Simulation summary

| Crystal | Symmetry | Theory | Remark | Result | measured |
|---|---|---|---|---|---|
| Ba2EuBiO6 | R-3 | r²SCAN | the magnetic order is undecided | largest atomic moment 5.91 μB; magnetisation 0.43 T; lead of parallel spins over the best other order 0.0 meV per magnetic atom | - |
| Mn2Ir4ZnGa | P4/mmm | r²SCAN | - | largest atomic moment 3.72 μB; magnetisation 0.00 T; size of the spin polarisation at Fermi level 0.0 %; lead of parallel spins over the best other order -98 meV per magnetic atom | - |
| calcium chromium ruthenium oxide Ca2CrRuO6 | P21/c, #14 | r²SCAN | - | largest atomic moment 2.07 μB; magnetisation 0.00 T; size of the spin polarisation at Fermi level 100 %; lead of parallel spins over the best other order -84 meV per magnetic atom | - |
| scandium iron carbide Sc3FeC4 | Immm, #71 | PBE | - | largest atomic moment 0.74 μB; magnetisation 0.00 T; size of the spin polarisation at Fermi level 0.0 %; lead of parallel spins over the best other order -8 meV per magnetic atom | - |
| potassium hexachloroniobate(IV) (K2NbCl6) | P4/mnc, #128 | r²SCAN | - | largest atomic moment 0.63 μB; magnetisation 0.05 T; lead of parallel spins over the best other order 0.0 meV per magnetic atom | - |
| Lu2Mn7O10 | Cmc21 | r2SCAN+U | the magnetic order is undecided | largest atomic moment 4.24 μB; magnetisation 0.27 T; lead of parallel spins over the best other order -56 meV per magnetic atom | - |
| Na5CoO4F2 | P-1 | r²SCAN | - | largest atomic moment 2.86 μB; magnetisation 0.00 T; lead of parallel spins over the best other order -41 meV per magnetic atom | - |
| cesium silver cobalt fluoride CsAgCoF6 | C2/c, #15 | r2SCANh | - | largest atomic moment 3.10 μB; magnetisation 0.00 T; lead of parallel spins over the best other order -29 meV per magnetic atom | - |
| Li4CaZnFe4O10 | P1 | r²SCAN | - | largest atomic moment 3.59 μB; magnetisation 0.00 T; lead of parallel spins over the best other order -263 meV per magnetic atom | - |
| NaMnMoN3 | Cc | r²SCAN | - | largest atomic moment 3.64 μB; magnetisation 0.00 T; lead of parallel spins over the best other order -110 meV per magnetic atom | - |
| cesium silver nickel fluoride Cs2AgNiF6 | I4/mmm, #139 | r2SCAN+U | the magnetic order is undecided | largest atomic moment 1.64 μB; magnetisation 0.07 T; lead of parallel spins over the best other order 1 meV per magnetic atom | - |
| PbSb2O6-type manganese(II) antimonate | - | r2SCAN+U | - | largest atomic moment 4.37 μB; magnetisation 0.00 T; lead of parallel spins over the best other order -3 meV per magnetic atom | saturation moment per atom = 0.5444 μB (powder, in a saturating field, 2.4 K, pulsed-field magnetisation up to 25 T); MnSb2O6 (P321): ordered moment = 4.12 μB (for Mn, 6 K, neutron powder diffraction) |